Computed values

Y2Ru2GeSi (Pmn21), +1.5% uniaxial strain along [100] / GGA-PBE / calculated band-gap energy: 0.0 eV
SiGe (Cm), at 3 GPa / LDA / calculated band-gap energy: 0.0 eV [measured: Si0.5Ge0.5 (alloy, amorphous): optical gap = 1.45 eV (film, hydrogenated a-Si,Ge:H, about 50 at.% Ge, glow discharge, Tauc plot)]
Sc2InGaO6 (R3), under uniaxial strain of -2% in the [0001] direction / HSE / calculated band-gap energy: 5.0 eV
Al2PAs (P3m1), under uniaxial strain of +0.5% in the [11-20] direction / HSEsol / calculated band-gap energy: 1.9 eV
cubic LaAlO3 (Pm-3m), +3% biaxial strain in the (110) plane / GW (G0W0@PBEsol) / calculated band-gap energy: 4.5 eV [measured: unstrained LaAlO3 (perovskite): band gap = 5.6 eV (d-state bandgap)]
WMoSe2Te2 (P-6m2) / HSE / calculated band-gap energy: 0.7 eV
Pb2TiSnO6 (P4/mmm), pressurized to 9 GPa / HSEsol / calculated band-gap energy: 3.0 eV
Ge2Ga2Te5 (P-3m1), (0001)-plane biaxial strain: -1.6% / rev-vdW-DF2 / calculated band-gap energy: 0.0 eV
cubic GeS (Fm-3m) / GW (G0W0@LDA) (remark: doubtful: the step to a band edge, which was taken from another method's bands, may not hold here) / calculated band-gap energy: 0.0 eV [measured: GeS (Pnma): band gap = 1.8 eV (300 K)]
HfZrO4 (P-4m2), [110] axis strained by +3%, remaining dimensions unchanged / HSE06@PBE / calculated band-gap energy: 5.9 eV
ZnCdSe2 (P4mm), on the lattice of SnCdSe2 / r2SCAN+rVV10 / calculated band-gap energy: 0.0 eV [measured: unstrained ZnCdSe2 (alloy, F-43m): band gap = 2.1 eV (experimental value quoted from Adachi's 2009 compilation)]
SnSiGeO6 (P1), (010)-plane biaxial strain: +2.4% / HSE06@PBE / calculated band-gap energy: 4.8 eV
Ge3Si3N8 (P-6) / GGA-PBE / calculated band-gap energy: 3.2 eV
Cu2ScAlO4 (P-3m1) / HSE / calculated band-gap energy: 3.3 eV
AsAl2BN4 (Cm) / SCAN / calculated band-gap energy: 0.9 eV
Sn4Se5S3 (Cm), under uniaxial strain of +4.5% in the [001] direction / LDA / calculated band-gap energy: 0.6 eV
HfZrTi2O8 (P422) / HSE / calculated band-gap energy: 4.6 eV
Si3CGe2 (P3m1), +2% biaxial strain in the (0001) plane / GFN1-xTB (tight binding) / calculated band-gap energy: 0.0 eV
Al5P4As (I-4), +2.4% uniaxial strain along [001], other dimensions held / HSE06@PBE / calculated band-gap energy: 2.2 eV
MoSSe, two-dimensional structure / HSE / calculated band-gap energy: 2.0 eV
Sr2ZrTiO6 (Pmm2) / GGA-PBE / calculated band-gap energy: 2.6 eV
zinc-blende GaN (F-43m), +1.5% uniaxial strain along [111], other dimensions held / PBE0@PBE / calculated band-gap energy: 3.5 eV [measured: unstrained GaN (sphalerite, F-43m): band gap = 3.27 eV]
SnPbSi14 (P-42m) / vdW-DF-C09 / calculated band-gap energy: 0.0 eV
Pd2GeSi (Pmn21), +2% (100) biaxial strain, out-of-plane dimension fixed / vdW-DF-cx / calculated band-gap energy: 0.0 eV
Ti3Pt3Ge2Si (I-4m2), (001)-plane biaxial strain: +4.5% / GGA-PBE / calculated band-gap energy: 0.6 eV
Tl3AsS3 (R3m) / GGA-PBEsol / calculated band-gap energy: 0.7 eV
SnGeSi2O8 (P3), pressurized to 4 GPa / HSE06@PBE / calculated band-gap energy: 5.0 eV
FeBr2, sheet, +3% biaxial strain in its plane / HSE (remark: doubtful: the run may have ended in a false, metastable or unconverged electronic or spin state) / calculated band-gap energy: 0.0 eV
CsTaS3 (P63mc), (0001)-plane biaxial strain: +2% / GGA-PBE / calculated band-gap energy: 0.6 eV
RuNiAl2 (Cmmm), under uniaxial strain of +3% in the [100] direction / GGA-PBEsol / calculated band-gap energy: 0.0 eV
GeSnO4 (F-43m) / PBE0 / calculated band-gap energy: 4.6 eV
BAs, sheet / GGA-PBE / calculated band-gap energy: 0.8 eV